SeO2 (space group Pbcm) was studied in r2SCAN+rVV10, where its bulk modulus B equals 31 GPa.
Within r²SCAN, CuScSn (space group F-43m) is found to have a bulk modulus B of 94 GPa.
Eu6O2PbSn (space group P4/mmm) was studied in r²SCAN, where its bulk modulus B equals 55 GPa.
Within r2SCAN+rVV10, Tl2S (space group P-3m1) is found to have a bulk modulus B of 21 GPa.
Within r²SCAN, BaCl6Sr2 (space group I4/mmm) is found to have a bulk modulus B of 36 GPa.
Within r²SCAN, LuNi4Sn (space group F-43m) is found to have a bulk modulus B of 159 GPa.
BNiV (space group Cmcm) was studied in r²SCAN, where its bulk modulus B equals 262 GPa.
Within r²SCAN, Al4C4Y (space group P-3m1) is found to have a bulk modulus B of 162 GPa.
Al4OsRe2Rh2 (space group I4/mmm) was studied in r²SCAN, where its bulk modulus B equals 241 GPa.
Within r²SCAN, IrMg2Ru4Si3 (space group R3m) is found to have a bulk modulus B of 227 GPa.
Ti2Ni3Si (space group P63/mmc) was studied in r²SCAN, where its bulk modulus B equals 197 GPa.
Within r²SCAN, BIr3Rh3Sc2 (space group R3m) is found to have a bulk modulus B of 241 GPa.
Within r²SCAN, EuGa6Sr2 (space group P6/mmm) is found to have a bulk modulus B of 49 GPa.
Within r²SCAN, ScPtGe (space group Pnma) is found to have a bulk modulus B of 148 GPa.
Within r2SCAN+rVV10, KLaO2 (space group P63/mmc) is found to have a bulk modulus B of 73 GPa.
Within r²SCAN, EuCoGa5 (space group P4/mmm) is found to have a bulk modulus B of 84 GPa.
In the lab, YBO3 (monoclinic pseudo-vaterite, C2/c) shows a bulk modulus of 164 GPa (high-pressure powder XRD). Within r²SCAN, yttrium borate (space group Pnma) is found to have a bulk modulus B of 132 GPa.
When BaFe2Al9 (P6/mmm) is measured, the bulk modulus is 75 GPa (295 K, synchrotron powder XRD to 7 GPa). BaFe2Al9 (space group P6/mmm) was studied in r²SCAN, where its bulk modulus B equals 79 GPa.
Within r2SCAN+rVV10, KLa2NaO4 (space group Pmma) is found to have a bulk modulus B of 72 GPa.
Within GGA-PBE, orthorhombic LaScO3 (space group Pnma) is found to have a bulk modulus B of 153 GPa.
Within r²SCAN, Ni9PtZr2 (space group P-4m2) is found to have a bulk modulus B of 207 GPa.
Within r²SCAN, AlCrSi (space group P3212) is found to have a bulk modulus B of 170 GPa.
AlY3 (space group Pm-3m) was studied in r²SCAN, where its bulk modulus B equals 49 GPa.
S4TaTl3 (space group I-43m) was studied in r²SCAN, where its bulk modulus B equals 24 GPa.